Cu2CdTiS4 in I-42m, -1% uniaxial strain along [100]; DFT (LDA); computed band gap 0.62 eV
cassiterite (SnO2), +3.6% biaxial strain in the (110) plane; DFT-PBEsol; computed band gap 0.15 eV; vs experiment: unstrained SnO2 (rutile, P42/mnm): band gap = 3.8 eV (powder, UV-vis-NIR diffuse reflectance)
FrKF2 in R-3m, -3.6% biaxial strain in the (0001) plane; r2SCAN+SOC; computed band gap 5.84 eV
Sc2TiN3 in P-3m1, on the lattice of Sc2HfN3; r2SCAN+SOC; computed band gap 0.00 eV
HgZn4Te4S in I-4; DSH; computed band gap 1.98 eV
In2Al3As3P2 in Imm2, at 2 GPa; DFT-HSE06; computed band gap 1.90 eV
Tl2GeCl5Br in I4mm; B3PW91; computed band gap 3.30 eV
BeMg3Te4 in Cm; DFT-HSE06; computed band gap 3.11 eV
TaIrAl in Imma; HSEsol; computed band gap 0.00 eV
Ga3AlP3Sb in R3m, on the lattice of Ga3AlAs3Sb; HISS; computed band gap 0.84 eV
Ba6InGaO10 in I-42m, -1.5% biaxial strain in the (001) plane; DFT-HSE06; computed band gap 0.00 eV
Ca2SnO4 in Pbam, -3% biaxial strain in the (001) plane; DFT-HSE06; computed band gap 4.54 eV; vs experiment: unstrained Ca2SnO4 (Pbam): band gap = 5.05 eV